Computed values

GGA-PBE predicts that intermetallic Hf2CuAl3 in Cm, no. 8 ((001) in-plane biaxial strain of -3%) has a density of states within about 0.2 eV of the Fermi level of 0.392 states/eV per atom.
PW91 predicts that Sc5In2N7 in C2/m (-0.75% biaxial strain in the (001) plane) has an electron effective mass of 0.39 m_e.
GGA-PBE gives ZnSiP2 in Pmn2_1, no. 31 a volume of 19.5 Å³/atom.
GGA-PBEsol gives cesium lithium tantalum oxide (CsLiTa2O6) in P4/mmm, no. 123 a density of 7.667 g/cm³, a mean distance to the nearest neighbour of 2.169 Å, a lattice constant a of 5.686 Å, a lattice constant c of 4.004 Å and a mean distance from the Cs site to its 12 nearest neighbours of 2.871 Å.
PET-OMAD-S (machine-learned potential) gives Ti2HfCN2 in P3m1 (-3% biaxial strain in the (11-20) plane) a volume of 9.8 Å³/atom.
PBE+U predicts that Gd2O2Se in P-3m1, no. 164 (under uniaxial strain of -0.75% in the [0001] direction) has a magnetic moment of 2.80 μB/atom.
SevenNet-l3i5 (machine-learned potential) predicts that yttrium lutetium tantalum oxide (YLuTa2O8) in P2, no. 3 has a shear modulus (Hill average) of 46.81 GPa, a Young's modulus (Hill average) of 117.2 GPa, a Poisson's ratio (Hill average) of 0.251, a longitudinal speed of sound in a polycrystal of 4.135 km/s, a transverse speed of sound in a polycrystal of 2.383 km/s and an elastic Debye temperature of 338.1 K.
r²SCAN predicts that CoFe in R-3m has a magnetic moment of 2.28 μB/atom. Measurements on CoFe (CuZn type, Pm-3m) find a saturation moment per atom of 2.35 μB (0 K, ordered state).
HSEsol predicts that Al2InGaO6 in R3 (on the lattice of Sc2InGaO6) has a calculated smallest direct gap of 3.632 eV.
GGA-PBEsol predicts that palladium cadmium silicide (PdCdSi) in Fmmm, no. 69 (at a pressure of 1.5 GPa) has a longest distance from Pd to its first shell of neighbours of 2.740 Å and a change in volume of -1.191 %.
GGA-PBEsol gives thallium chloride (TlCl) in Fm-3m, no. 225 a Poisson's ratio (Hill average) of 0.355, a longitudinal speed of sound in a polycrystal of 2.314 km/s, a transverse speed of sound in a polycrystal of 1.096 km/s and an elastic Debye temperature of 116.2 K. Measurements on TlCl (CsCl type, Pm-3m) find a transverse speed of sound of 1.159 km/s (298 K, Hill average from single-crystal constants, ultrasonic pulse). Measurements on TlCl (Pm-3m) find a Poisson's ratio of 0.33, a longitudinal speed of sound of 2.26 km/s (298 K) and a Debye temperature of 141 K (from elastic constants, ultrasonic elastic constants at 150-300 K).
PET-MAD-S 1.6 (machine-learned potential) gives hafnium cobalt nickel silicide (Hf2CoNi2Si4) in Imm2, no. 44 (at a pressure of 2.5 GPa) a volume of 15.0 Å³/atom.
GGA-PBEsol gives gallium aluminum arsenide (Ga6AlAs7) in R3m, no. 160 (under uniaxial strain of +1.5% in the [1-100] direction) a hole mass (harmonic mean over directions) of 0.076 m_e, an energy relative to the unstrained cell of 1.671 meV/atom and a uniaxial stress, positive in tension of 1.650 GPa.
r²SCAN gives In7AlP6Sb2 in Pm (on the lattice of In7AlAs6Sb2) a mean distance to the nearest neighbour of 2.604 Å and a mean distance from the P site to its 4 nearest neighbours of 2.633 Å.
GGA-PBEsol gives CuAu-type InGaAs2 a volume of 25.4 Å³/atom.
GGA-PBEsol predicts that ZnSbPO in P4/nmm (at 3 GPa) has a volume of 15.2 Å³/atom.